Computed values

Formula	Space group	Case	Method	Remark	Top optical phonon [cm⁻¹]	experiment
In₃GaAl₃Sb₇	R3m, no. 160	-	PET-MAD-S 1.6 (machine-learned potential)	without LO-TO splitting	318	-
CSi₇	Cm, no. 8	-	PET-OMat-S (machine-learned potential)	without LO-TO splitting	714	-
BaHfV₂O₈	P-3m1, no. 164	biaxially strained by +1% in the (10-10) plane	r²SCAN	without LO-TO splitting	986	-
MoPd₄	I4/m, no. 87	biaxially strained by +3% in the (001) plane, cell otherwise fixed	SevenNet-l3i5 (machine-learned potential)	without LO-TO splitting	168	-
Cu₂HgSnS₂Se₂	Fmm2, no. 42	-	PBEsol	without LO-TO splitting	304	-
MoNi3	P63/mmc	-	PBEsol	without LO-TO splitting	275	-
CsRbLi2Se2	P4mm	-	PBEsol	without LO-TO splitting	352	-
BeCuGaS3	Cm	-	revPBE0+SOC	without LO-TO splitting	578	-
NbS2	R-3m	-0.5% biaxial strain in the (0001) plane	r2SCAN+D3(BJ)	without LO-TO splitting	406	unstrained NbS2 (3-layer polytype, R3m): highest zone-centre phonon 450 cm⁻¹ (Raman spectroscopy)
Mg₃V₂O₈	Cmce, no. 64	biaxially strained by +1% in the (001) plane, cell otherwise fixed	r²SCAN	without LO-TO splitting	916	-
Ba₂GeO₄	Ama2, no. 40	-	rigid-ion Morse (force field)	without LO-TO splitting	874	-
TaAl2	Cmmm	-	r²SCAN	without LO-TO splitting	373	-
SiGeO4	Cc	-	r²SCAN	without LO-TO splitting	1119	-
In₄GaAsSb₄	Imm2, no. 44	biaxially strained by -1.2% in the (001) plane	PET-OMat-S (machine-learned potential)	without LO-TO splitting	200	-
β-BeO	-	+1% axial strain in the [110] direction	LDA	without LO-TO splitting	987	unstrained BeO (bromellite, P63mc): highest zone-centre phonon 1097 cm⁻¹ (Raman)
Sc₂AlHg	Fm-3m, no. 225	-	r²SCAN	without LO-TO splitting	260	-
AlS	P63/mmc	-	HSE06+D3	without LO-TO splitting	510	-
ScAgZrS₄	Imma, no. 74	-	r²SCAN	without LO-TO splitting	362	-
Sr2CaGaN3	P4/mmm	-	BEEF-vdW	without LO-TO splitting	759	-
Ga₃AlN₃Sb	Cm, no. 8	-	PBEsol	without LO-TO splitting	601	-
BSe	P-3m1, no. 164	-	rVV10	without LO-TO splitting	1009	-
PtGe₂	Pnnm, no. 58	biaxially strained by -2% in the (001) plane	PET-OMAD-S (machine-learned potential)	without LO-TO splitting	241	-
PdSnBi₂	Cmmm, no. 65	in the PdSnSb₂ lattice	r²SCAN	without LO-TO splitting	186	-
NiIn₂	Fm-3m, no. 225	biaxially strained by +2% in the (001) plane	BLYP	without LO-TO splitting	126	-